DFT results

GGA-PBEsol run on Li4CaMgSi2 in R3m, #160, biaxially strained by +2% in the (0001) plane finished: V/N = 18 Å3/atom
MACE-MPA-0 (machine-learned potential) run on KCo2In9 in P6/mmm, #191, biaxially strained by +3% in the (10-10) plane finished: V/N = 25 Å3/atom [experiment: unstrained KCo2In9 (P6/mmm): volume = 23.63 Å³/atom (293 K, diffraction)]
GGA-PBE run on Ag3Cu2NiSn2 in Pm, #6, -2.25% (001) biaxial strain, out-of-plane dimension fixed finished: density of states N(E) averaged over approximately E_F ± 0.2 eV = 0.373 states/eV per atom, ΔE vs. the undeformed cell = 12.56 meV per atom, mean in-plane stress (negative in compression) = -5.530 GPa
GGA-PBE run on ZnSnN2 in Pca21, #29 finished: relative energy vs. Pna21 ordering = 70.77 meV per atom
PET-OMAD-S (machine-learned potential) run on ordered HgS0.6Se0.4 in I-4m2, #119 finished: V/N = 27 Å3/atom
PBE+D3(BJ) run on tetradymite-type Sb2SeTe2 in R-3m, #166, biaxially strained by +0.75% in the (0001) plane finished: a = 4.219 Å, cell length c = 29.06 Å, mass density = 6.423 g/cc, average nearest-neighbor distance ⟨d_NN⟩ = 2.994 Å, min. Te–1NN distance = 2.992 Å, longest Te–neighbour distance in the first coordination sphere = 2.992 Å [experiment: unstrained Sb2SeTe2 (rhombohedral tetradymite, R-3m): a = 4.178, c = 29.896 Å (300 K, hexagonal setting, powder XRD)]
GGA-PBEsol run on KLaCrO3 in C2, #5, biaxially strained by +2.4% in the (001) plane finished: total magnetic moment per atom = 0.0 μB per atom
GGA-PBE run on NbNi3 in Pm-3m, #221 finished: V/N = 12 Å3/atom [experiment: NbNi3 (Pmmn): volume = 12.44 Å³/atom (diffraction)]